Benchmark for YGaI (P-3m1)

Lattice constant c
- calculated, r2SCAN+D3(BJ): 11.47 Å
- experiment: 11.434 Å (experimental cell quoted from ICSD 417149)

Lattice constant a
- calculated, r2SCAN+D3(BJ): 4.155 Å
- experiment: 4.179 Å (experimental cell quoted from ICSD 417149)